DFT results

PBE+rVV10L gives BiNb2Ge2Sb (P4mm) a density of states within about 0.4 eV of the Fermi energy of 0.298 states/eV per atom. PBE gives wurtzite InN (P63mc) an atomic volume of 16.1 A^3/atom. Experiment gives it a volume of 15.39 Å³/atom (diffraction). PBEsol predicts that Sc3Ga2B4Al3N12 (P3) has an orientationally averaged effective hole mass (harmonic average) of 1.177 mₑ and a Γ-point frequency of the computational cell's topmost phonon branch of 1023 1/cm. HSE06@PBE predicts that the AlGaN2 (100) surface (Pca21) (13.7 Å thick layer) has an electron affinity χ of 3.18 eV.